Computed values

Crystal	Symmetry	Theory	Lattice constant a [Å]	Lattice constant c [Å]	Density ρ [g/cm3]	Average nearest-neighbour interatomic distance [Å]	measured
LuCoGa$_5$	P4/mmm	DFT-r2SCAN	4.146	6.668	8.439	2.573	a = 4.184, c = 6.718 Å (HoCoGa5-type tetragonal, single crystal)